Computed values

formula & symmetry & case & method & remark & result & observed \\
\hline
F12Li2TiW & R-3m, no. 166 & +3% biaxial strain in the (0001) plane & PBE+D3(BJ) & doubtful & mh* (harmonic average over directions) 6.830 m_e & - \\
GaN4ScY2 & Cm, no. 8 & - & DFT-PBEsol & - & formation energy from the elements -1.37 eV per atom & - \\
pyrite-type AlHO2 & - & +0.8% uniaxial strain along [001] & DFT (r2SCAN) & - & volume per atom 6.8 Å3/atom & unstrained AlHO2 (Pnma): volume = 7.37 Å³/atom (diffraction) \\
AlGaN3Sc & I4mm, no. 107 & -2% biaxial strain in the (001) plane & DFT-PBEsol & without LO-TO splitting & maximum zone-center phonon frequency (no LO-TO splitting) 692 1/cm & - \\
Co2CuInO4 & C2/m, no. 12 & +2% biaxial strain in the (001) plane & PET-OMat-S (machine-learned potential) & - & volume per atom 11.3 Å3/atom & - \\
AsClCuTl & P3m1, no. 156 & at 2 GPa & rev-vdW-DF2 & - & volume per atom 25.2 Å3/atom & - \\
CdF2 (cadmium fluoride) & - & 2D sheet, +0.8% uniaxial strain along a shortest lattice vector & DFT-PBEsol & doubtful & mh* (harmonic average over directions) 1.905 m_e & - \\
VSe & Cmcm & - & RPBE & - & volume per atom 19.2 Å3/atom & VSe (P63/mmc): volume = 16.59 Å³/atom (diffraction) \\
AlAsO4 & I-4 & - & HSE06@PBE & - & computed bandgap 6.38 eV & - \\
Mn2NiZnAl4 & Pmmm & - & DFT-PBE & - & volume per atom 13.4 Å3/atom & - \\
O6Pb2SnZr & P4mm, no. 99 & P4mm order with 67% unlike pairs & PET-OMat-S (machine-learned potential) & - & volume per atom 14.6 Å3/atom & - \\
MnFe4Co2 & Fmm2 & +1.6% biaxial strain in the (001) plane & DFT-PBE & - & computed bandgap 0.00 eV & - \\